DFT results

Cs3AlF6 in Fm-3m, cubic by DFT-HSE06 → volume 20 Å³ per atom; vs experiment: volume = 20.26 Å³/atom (diffraction)